NiAs-type SnPt [P6₃/mmc] by optB88-vdW → enthalpy of formation -0.56 eV per atom; vs observed: formation enthalpy = -117.2 kJ/mol (298 K, direct calorimetry)
double perovskite WCaSr₂O₆ [P2₁/c] by HSE06, corrected for spin-orbit coupling → enthalpy of formation -2.84 eV per atom
V₃BiPb₃O₁₂ [Cc] by rVV10 → enthalpy of formation -2.10 eV per atom
K2S [Fm-3m] by PBE → enthalpy of formation -1.08 eV per atom; vs observed: formation enthalpy = -380.6 kJ/mol (powder, 298.15 K, National Bureau of Standards selected value from evaluated thermochemical measurements)
LiEuPSe4 [Ama2] by r²SCAN0 → enthalpy of formation -1.13 eV per atom
NiSO₄ [Cmcm] by PBE → enthalpy of formation -1.10 eV per atom; vs observed: formation enthalpy = -889.1 kJ/mol (298 K)
GaBr₃ [P2₁/c] by vdW-DF3-opt2 → enthalpy of formation -0.77 eV per atom; vs observed: GaBr3 (phase not stated): formation enthalpy = -1 eV/atom (298 K)
α-BeSO₄ by PET-MAD (a learned potential that was trained on r²SCAN), at its own relaxed structure and not DFT's → enthalpy of formation -1.99 eV per atom; vs observed: formation enthalpy = -288.05 kcal/mol (α, 298 K)